DFT results

Pt3S4 (Cmmm); r2SCAN+rVV10; formation enthalpy -0.32 eV atom⁻¹
LiBa3CeMgCd4As7 (R3m, no. 160); r2SCAN; formation enthalpy -0.99 eV atom⁻¹
ZrMoC2 (R3m, no. 160); r2SCAN; formation enthalpy -0.46 eV atom⁻¹
Nb2MoO8 (Cmm2, no. 35); r2SCAN+rVV10; formation enthalpy -2.62 eV atom⁻¹
Si2CS2 (I-4m2, no. 119); rev-vdW-DF2; formation enthalpy -0.41 eV atom⁻¹
ScSb (F-43m, no. 216); r2SCAN+rVV10; formation enthalpy -0.59 eV atom⁻¹ [lab value: ScSb (Fm-3m): formation enthalpy = -224 kJ/mol (298 K, direct synthesis calorimetry)]
Fe7Ga (Im-3m); r2SCAN; formation enthalpy -0.07 eV atom⁻¹
Co2Al3 (I4/mmm, no. 139); r2SCAN; formation enthalpy -0.46 eV atom⁻¹